Simulation summary

With DFT-LDA, we obtain for Ni3Sn2Bi2 (C2/m) (remark: doubtful: it includes the strain energy of another functional's geometry) a formation enthalpy of -0.1 eV per atom.
Experimentally, unstrained CrLiS2 (ordered NiAs type, P-3m1) has a density of 3.26 g/cm³ (X-ray density, X-ray diffraction). With DFT (PBEsol), we obtain for monoclinic CrLiS2 (C2/m) (-0.5% uniaxial strain along [001]) a unit-cell parameter a of 5.825 Å, a b-axis length of 3.445 Å, a c-axis length of 5.928 Å, a crystallographic density Dx of 3.436 g/cm^3, a mean nearest-neighbour distance of 2.416 Å and a shortest Li–neighbor distance in the first coordination shell of 2.533 Å.
Calculations on monoclinic C3GeSi6 (Cm) (+2% biaxial strain in the (001) plane) with DFT (PBEsol) yield a D(E) averaged from about 0.2 eV below to about 0.2 eV above EF of 0.099 states/eV per atom, a strain energy of 7.445 meV atom⁻¹ and an average in-plane normal stress (+ tensile, − compressive) of 4.351 GPa.
With PET-OMAD-S (machine-learned potential), we obtain for cubic AlPtTa6 (Pm-3) a G_VRH of 86.80 GPa, a polycrystalline Young's modulus (Hill) of 226.7 GPa, a c11 of 369.3 GPa, a c12 of 107.4 GPa, a c44 of 65.54 GPa and an isotropic Poisson ratio (VRH) of 0.306.
With DFT (PBE), we obtain for rhombohedral FeLa2O6Sc (R-3) (-1.5% uniaxial strain along [0001]) (remark: doubtful: the run may have ended in a false, metastable or unconverged electronic or spin state) an average transverse strain of 0.437 %.
With MACE-MPA-0 (machine-learned potential), we obtain for monoclinic HfSi2Ti (P21/m) (-2.4% uniaxial strain along [001], other dimensions held) a strain energy of 6.707 meV atom⁻¹ and a uniaxial stress σ (positive in tension) of -5.670 GPa.
With DFT (PBE), we obtain for orthorhombic CrMoN2 (Pmma) a calculated band gap of 0.0 eV.
Calculations on cubic Co8Ga7Ni8Zr6 (Fm-3m) with DFT (PBE) yield a largest local magnetic moment (spin contribution) of 0.000 Bohr magnetons.
Calculations on tetragonal HfO6PbTi2 (P4/mmm) with rSCAN yield a D(E) averaged from about 0.2 eV below to about 0.2 eV above EF of 0.264 states/eV per atom.
Calculations on Mo6C5 (C2/m) (-0.8% biaxial strain in the (001) plane) with LAK yield a calculated band gap of 0.0 eV.
Measurements on AlGa2N3 (alloy, P63mc) find a band gap of 4.09 eV (film, photoluminescence peak). With DFT (PBE), we obtain for orthorhombic AlGa2N3 (Cmc21) (+3.6% uniaxial strain along [010]) a calculated direct gap Eg,dir of 2.468 eV.
With DFT (PBEsol), we obtain for trigonal AlBaGeH (P3m1) (-2.25% uniaxial strain along [0001], other dimensions held) a min. optical phonon freq. at Γ (imag. as negative) of 113.0 cm^-1.